Simulation summary

formula & symmetry & case & method & remark & result & experimental value \\
\hline
Ga2SeS & P63mc & sheet, 2 layers & HSE06@PBE & - & theoretical band gap 2.48 eV & - \\
WMo6(11-20) surface & R-3 & 5.9 Å slab & DFT-PBEsol & - & average nearest-neighbour interatomic distance 2.584 Å; height difference between the highest and lowest nuclei in the film 4.737 Å; smallest interatomic separation 2.571 Å & - \\
ordered TiSi0.5Ge0.5(100) surface & C2/m & 11.1 Å slab & DFT-PBE & - & theoretical band gap 0.00 eV & - \\
Cd3SeTe2 & Imm2 & (100) surface, 9.0 Å film & DFT-PBEsol & - & specific surface energy 0.28 J m-2 & - \\
Zr2Pt2SeS7 & - & 2D slab & DFT-PBE & doubtful & ionization energy 6.24 eV & - \\
SnGeSi4 & P3m1 & - & DFT-PBE & - & isotropic shear modulus μ (Hill approximation) 48.75 GPa; Young's modulus E in the Hill approximation 118.7 GPa; elastic stiffness coefficient c11 140.3 GPa; elastic stiffness coefficient c12 36.95 GPa; elastic stiffness coefficient c13 30.28 GPa & - \\
ThCoSi3 & I4mm & (100) surface, 6.2 Å film & DFT (r2SCAN) & - & average nearest-neighbour interatomic distance 2.396 Å; height difference between the highest and lowest nuclei in the film 4.345 Å; smallest interatomic separation 2.151 Å & - \\
zinc-blende AlAs & F-43m & Sb substituting for As, 1 in 16 & PET-OMat-S (machine-learned potential) & - & substitution energy E_sub 0.85 eV & - \\
wolframite-type ScTaO4 & - & - & DFT (r2SCAN) & - & D_calc 6.841 g/cc; average nearest-neighbour interatomic distance 1.957 Å; a-axis length 4.816 Å; b-axis lattice constant 5.703 Å; length of lattice vector c 5.125 Å; β (conventional cell) 91.43 deg & - \\
wurtzite CdS & - & - & DFT (LDA) & - & V/N 23.9 Å³ per atom & volume 25.12 Å³/atom (diffraction) \\
CaHF(110) surface & F-43m & 11.6 Å slab & DFT (r2SCAN) & - & ionization energy 5.12 eV & - \\
B20 CrSi(001) surface & - & 11.4 Å slab & DFT-PBEsol & doubtful & work function φ 4.45 eV & CrSi (P213): work function 3.47 eV (298 K) \\
Pd2GeSi & Pmn21 & - & DFT-PBEsol & - & density of states N(E) averaged over approximately EF ± 0.2 eV 0.253 states/eV per atom & - \\
ScNbS4 & P2/m & 2D slab, 3L & DFT (LDA) & - & density of states N(E) averaged over approximately EF ± 0.2 eV 0.130 states/eV per atom & - \\
ordered Cd0.5Zn0.5Te(11-20) surface & R3m & 9.0 Å slab & DFT-PBE & - & specific surface energy 0.19 J m-2 & - \\
hexagonal GeO2(0001) surface & - & 11.5 Å slab & PBE+D3(BJ) & - & CBM depth below vacuum 5.04 eV & - \\